Calculated properties

| Crystal | Symmetry | System | Method | Remark | Magnetic moment [μB/atom] | experiment |
|---|---|---|---|---|---|---|
| tetragonal Ni5Cu | P4/mmm | (110)-oriented surface, 3.5 Å thick | DFT (PBEsol) | - | 0.56 | - |
| tetragonal La2Mn2O3Se2 | I4/mmm | - | HSE06 hybrid DFT | not the ground state | 1.11 | - |
| rhombohedral NiAgF2 | R-3m | (11-20)-oriented surface, 8.7 Å thick | DFT (PBEsol) | - | 0.47 | - |
| tetragonal TaW2Co12 | I4/m | - | r2SCAN meta-GGA | - | 1.07 | - |
| tetragonal HfZrRu2Co8 | P-4m2 | - | mBEEF | - | 1.22 | - |
| tetragonal Sc6RuCo | I4/mmm | (100)-oriented surface, 11.1 Å thick | r2SCAN meta-GGA | - | 0.28 | - |
| triclinic CuCoCl3Br | P1 | - | r2SCAN meta-GGA | - | 0.67 | - |
| cubic Rb2NaNiF6 | Fm-3m | (110)-oriented surface, 5.9 Å thick | HSEsol | - | 0.10 | - |
| orthorhombic HfNbTi2O8 | Cmmm | (010)-oriented surface, 10.0 Å thick | HSE06 hybrid DFT | - | 0.08 | - |
| monoclinic Y2FeC2 | C2/m | - | HSE06 hybrid DFT | - | 0.37 | - |
| rhombohedral NiSnO3 (nickel stannate) | R-3 | - | DFT (PBEsol) | - | 0.40 | - |
| WCo5Pt6 | Cmmm | (010) surface, 11.3 Å film | r²SCAN+rVV10 | - | 0.84 | - |
| tetragonal CoPt2Cu | P4/mmm | (110)-oriented surface, 5.7 Å thick | DFT-LDA | - | 0.67 | - |
| orthorhombic RuPd2Pt6 | Immm | - | DFT (PBEsol) | doubtful | 0.20 | - |
| Cr2Te2BrI | Pmm2 | sheet, 2 layers | HSE06+D3(BJ) | - | 1.01 | - |
| hexagonal Ir5Co | P-62m | (10-10)-oriented surface, 16.1 Å thick | r2SCAN meta-GGA | not the ground state | 0.44 | - |
| tetragonal Na4NpO5 | I4/m | - | DFT (PBEsol) | - | 0.10 | - |
| trigonal MnFePdNi | P3m1 | - | DFT (PBEsol) | doubtful | 0.05 | - |
| orthorhombic Sc5TiIn6 | Immm | (001)-oriented surface, 6.6 Å thick | r2SCAN meta-GGA | - | 0.26 | - |
| tetragonal TiMnAl2 | P4/mmm | (110)-oriented surface, 5.9 Å thick | r2SCAN meta-GGA | - | 1.17 | - |
| monoclinic HfTaV2S8 | P2/m | - | DFT-LDA | - | 0.20 | - |
| cubic Mn3FeIr12 | Im-3m | - | r2SCAN meta-GGA | - | 0.65 | - |
| monoclinic FeCo2 | C2/m | (001)-oriented surface, 4.0 Å thick | SOGGA | - | 2.11 | - |
| Hf6CuTe2 | - | (10-10) slab, ~13 Å thick, indexed on the ordered crystal's axes, outermost Hf replaced by Ti | HISS | - | 0.28 | - |
| monoclinic V2Ti2O7 | C2/m | - | r2SCAN meta-GGA | - | 0.36 | - |
| triclinic Fe4PdNi7 | P-1 | (001)-oriented surface, 6.1 Å thick | DFT (PBEsol) | - | 1.40 | - |
| Co2PtPd | P4/nmm | (100) surface, 6.6 Å film | HSE06 hybrid DFT | - | 1.29 | - |
| monoclinic WNbCr2C3 | Cm | - | r2SCAN meta-GGA | doubtful | 0.07 | - |
| orthorhombic Co2Pt2Cu | Imm2 | - | r2SCAN meta-GGA | - | 0.90 | - |
| tetragonal Zr5RuFe4 | P4/mmm | (101)-oriented surface, 9.3 Å thick | DFT (PBEsol) | - | 0.38 | - |
| orthorhombic Fe2P (diiron phosphide) | Pnma | - | rMS-RPBEl | - | 0.48 | Fe2P (P-62m): net moment 0.98 μB/atom (by magnetisation measurements, on a single crystal) |
| Fe2Co2Ni | R3m | (11-20) surface, 6.2 Å film | HSE12s | - | 2.37 | - |